Simulation summary

Cu5In [C2/m]; DFT (LDA); volume 12 Å³ per atom
AgZn2InS4 [I-42m]; AM05; volume 22 Å³ per atom
monoclinic Sr2MgTeO6 [No. 12]; r²SCAN+D3(BJ)-ATM; volume 12 Å³ per atom
1T-palladium diselenide [No. 164]; OFR2; volume 20 Å³ per atom; vs measured: PdSe2 (Pbca): volume = 21.20 Å³/atom (diffraction)
cubic Ba2ZrPbO6 (barium zirconium lead oxide) [No. 225]; DFT (PBEsol); volume 15 Å³ per atom
rhombohedral Sr-Ca-Pt-Zn compound SrCaPt3Zn [No. 160], uniaxial strain ∥ [1-100]: -1.5%; hybrid DFT (HSE06); volume 19 Å³ per atom
monoclinic Cs2NaRhI4Br2 [No. 12]; DFT (r2SCAN); volume 40 Å³ per atom
InGa2AlN2P2 [Pm]; DFT (r2SCAN); volume 16 Å³ per atom
Be3CdZn2Te6 [P3m1]; DFT (r2SCAN); volume 27 Å³ per atom
L-antimony(III) oxide fluoride [No. 62]; PET-OMAD-S (machine-learned potential); volume 18 Å³ per atom; vs measured: volume = 16.62 Å³/atom (diffraction)
monoclinic ordered CaTiSn0.5Si0.5O5 [No. 5]; r²SCAN+D3(BJ)-ATM; volume 12 Å³ per atom
hexagonal MoRuGe (molybdenum ruthenium germanide) [No. 187]; DFT (LDA); volume 14 Å³ per atom
rhombohedral In6WO12 (indium tungsten oxide) [No. 148], uniaxial strain ∥ [0001]: -2.4%; SevenNet-0 (machine-learned potential); volume 13 Å³ per atom; vs measured: unstrained In6WO12 (R-3): volume = 12.19 Å³/atom (diffraction)
VCo3 [Pm-3m]; DFT (r2SCAN); volume 10 Å³ per atom; vs measured: VCo3 (P6/mmm): volume = 11.21 Å³/atom (diffraction)
Ag2Ni3Sn2 [R-3m]; vdW-DF3-opt2; volume 16 Å³ per atom
monoclinic ordered In0.25Ga0.5Al0.25As0.25Sb0.75 [No. 8]; hybrid DFT (HSE06); volume 29 Å³ per atom